First-principles data

MoV2N (P4/nmm) | DFT-PBEsol | electronic DOS in a window of about ±0.2 eV centered on the Fermi energy 0.666 states/eV per atom | Hill shear modulus 103.8 GPa | E_VRH 276.1 GPa | C11 442.2 GPa | C12 212.2 GPa | C13 176.7 GPa
Ti5Mo4 (P-3m1) | DFT-PBEsol | electronic DOS in a window of about ±0.2 eV centered on the Fermi energy 1.221 states/eV per atom | Hill shear modulus 46.00 GPa | E_VRH 126.4 GPa | C11 232.7 GPa | C12 133.9 GPa | C13 127.3 GPa
Cd₆Cu intermetallic (R3̄, No. 148) | AM05 (remark: doubtful: it relaxed to a cell whose proportions differ from the given one's by over 8%) | electronic DOS in a window of about ±0.2 eV centered on the Fermi energy 0.349 states/eV per atom
Au₅Cu₃ intermetallic (I4mm, No. 107) | r²SCAN+SOC | electronic DOS in a window of about ±0.2 eV centered on the Fermi energy 0.272 states/eV per atom
Fe₃Sn intermetallic (Pm3̄n, No. 223) | v2-sregTM | electronic DOS in a window of about ±0.2 eV centered on the Fermi energy 0.567 states/eV per atom | DOS spin polarization near E_F -41.20 % | maximum atom-resolved spin moment 2.656 μB; vs measured: Fe3Sn (P63/mmc): ordered moment 2.27 μB (single crystal, for Fe, 2 K, SQUID saturation magnetisation per Fe)
Ti2SnS3Se3 (P3m1), -1.5% uniaxial strain along [1-100], other dimensions held | BEEF-vdW | electronic DOS in a window of about ±0.2 eV centered on the Fermi energy 0.195 states/eV per atom | strain energy per atom 2.085 meV/atom | longitudinal stress in uniaxial tension (+) or compression (−) -1.633 GPa
NbVRu3Si2 (R3m) | DFT (LDA) | electronic DOS in a window of about ±0.2 eV centered on the Fermi energy 0.146 states/eV per atom
TiGaBr6 (R-3) | r²SCAN+SOC | electronic DOS in a window of about ±0.2 eV centered on the Fermi energy 0.295 states/eV per atom
TiNiGe (P-62m), at 10 GPa | N12 | electronic DOS in a window of about ±0.2 eV centered on the Fermi energy 0.622 states/eV per atom
Mg₂ScIn₃ intermetallic (Cmmm, No. 65) | DFT (LDA) | electronic DOS in a window of about ±0.2 eV centered on the Fermi energy 0.457 states/eV per atom
CaFeRhP2 (I-4m2) | DFT (r2SCAN) | electronic DOS in a window of about ±0.2 eV centered on the Fermi energy 0.371 states/eV per atom
tantalum titanium carbide TaTi₅C₂ (Pm, No. 6) | DFT (r2SCAN) | electronic DOS in a window of about ±0.2 eV centered on the Fermi energy 0.706 states/eV per atom
indium carbide In₄C₃ (R3̄m, No. 166) | TM | electronic DOS in a window of about ±0.2 eV centered on the Fermi energy 0.039 states/eV per atom
VTaNbN3 (P3m1) | WC | electronic DOS in a window of about ±0.2 eV centered on the Fermi energy 0.595 states/eV per atom
A15 V₃Ge (Pm3̄n, No. 223), ε = +1.5% along [110], all other strain components zero | BLYP | electronic DOS in a window of about ±0.2 eV centered on the Fermi energy 1.590 states/eV per atom
fcc platinum, uniaxial strain ε = -1.2% along [001] | LAK | electronic DOS in a window of about ±0.2 eV centered on the Fermi energy 1.865 states/eV per atom | Fermi-surface average of v_F 4.005 10⁵ m/s | strain energy per atom 0.277 meV/atom | longitudinal stress in uniaxial tension (+) or compression (−) -0.789 GPa
La₄RhAg₃ intermetallic (Pmm2, No. 25) | DFT-PBEsol | electronic DOS in a window of about ±0.2 eV centered on the Fermi energy 0.923 states/eV per atom
PbZnSTe (I4̄m2, No. 119), in the PbCdSTe lattice | DFT-PBEsol | electronic DOS in a window of about ±0.2 eV centered on the Fermi energy 0.153 states/eV per atom
BaCaBi intermetallic (P4/nmm, No. 129), in the BaCaSb lattice | hybrid DFT (HSE06) | electronic DOS in a window of about ±0.2 eV centered on the Fermi energy 1.474 states/eV per atom | C11 46.86 GPa | C12 24.23 GPa | C13 19.52 GPa | C33 63.29 GPa | C44 -25.05 GPa
Mn6SiGeC2 (I-42m), +1% biaxial strain in the (001) plane | DFT (r2SCAN) | electronic DOS in a window of about ±0.2 eV centered on the Fermi energy 0.423 states/eV per atom | DOS spin polarization near E_F -12.24 % | maximum atom-resolved spin moment 3.155 μB | strain energy per atom 3.144 meV/atom | mean biaxial stress (tension positive) 4.031 GPa
niobium zirconium selenide Nb₂ZrSe₆ (C2/m, No. 12) | rVV10 | electronic DOS in a window of about ±0.2 eV centered on the Fermi energy 0.596 states/eV per atom
Hf2ZrO (Cc), +1% biaxial strain in the (001) plane, other dimensions held | hybrid DFT (HSE06) | electronic DOS in a window of about ±0.2 eV centered on the Fermi energy 0.224 states/eV per atom | strain energy per atom 3.907 meV/atom | mean biaxial stress (tension positive) 3.486 GPa
TaWNiAl intermetallic (F4̄3m, No. 216) | DFT (LDA) | electronic DOS in a window of about ±0.2 eV centered on the Fermi energy 0.668 states/eV per atom | Fermi-surface average of v_F 2.130 10⁵ m/s
Ti2ZnN (P63/mmc) | DFT (r2SCAN) | electronic DOS in a window of about ±0.2 eV centered on the Fermi energy 0.487 states/eV per atom | Hill shear modulus 103.0 GPa | E_VRH 251.9 GPa | C11 311.9 GPa | C12 72.01 GPa | C13 82.14 GPa
chromium germanide Cr₃Ge (Fm3̄m, No. 225), ε_biax = +1% in the (111) plane | DFT (LDA) | electronic DOS in a window of about ±0.2 eV centered on the Fermi energy 1.052 states/eV per atom | Fermi-surface average of v_F 2.746 10⁵ m/s | maximum atom-resolved spin moment 0.000 μB | DOS spin polarization near E_F -71.78 %
thallium gallium aluminum antimonide Tl₃GaAlSb₅ (Imm2, No. 44), ε_biax = +0.8% in the (010) plane | DFT-PBEsol | electronic DOS in a window of about ±0.2 eV centered on the Fermi energy 0.077 states/eV per atom | strain energy per atom 0.915 meV/atom | mean biaxial stress (tension positive) 0.570 GPa
manganese iron rhodium germanide MnFeRhGe (F4̄3m, No. 216), ε_biax = -2.4% in the (111) plane | DFT (LDA) | electronic DOS in a window of about ±0.2 eV centered on the Fermi energy 0.615 states/eV per atom | Fermi-surface average of v_F 1.769 10⁵ m/s | DOS spin polarization near E_F 92.93 % | maximum atom-resolved spin moment 2.802 μB | magnetocrystalline anisotropy K per atom (K > 0 for an easy axis) -0.035 meV/atom | magnetocrystalline anisotropy energy density (positive for an easy axis) -0.474 MJ/m³
W (Im-3m), -2.25% uniaxial strain along [111], other dimensions held | rSCAN | electronic DOS in a window of about ±0.2 eV centered on the Fermi energy 0.440 states/eV per atom | Fermi-surface average of v_F 8.397 10⁵ m/s
MnCoIn intermetallic (I4mm, No. 107) | DFT-PBEsol | electronic DOS in a window of about ±0.2 eV centered on the Fermi energy 0.681 states/eV per atom | Fermi-surface average of v_F 3.148 10⁵ m/s | DOS spin polarization near E_F -35.32 % | Hill shear modulus 58.81 GPa | E_VRH 152.6 GPa | C11 168.2 GPa
Heusler MnCo₂Si (Fm3̄m, No. 225) | hybrid DFT (HSE06) | electronic DOS in a window of about ±0.2 eV centered on the Fermi energy 0.204 states/eV per atom | DOS spin polarization near E_F 66.04 % | maximum atom-resolved spin moment 3.435 μB; vs measured: ordered moment 3.6 μB (L21, for Mn)
chromium monosilicide (P2₁/c, No. 14), uniaxial strain ε = -2% along [100] | MGGAC | electronic DOS in a window of about ±0.2 eV centered on the Fermi energy 0.543 states/eV per atom
PtCoNi intermetallic (P3m1, No. 156) | AM05 | electronic DOS in a window of about ±0.2 eV centered on the Fermi energy 1.159 states/eV per atom | DOS spin polarization near E_F -66.97 % | maximum atom-resolved spin moment 1.882 μB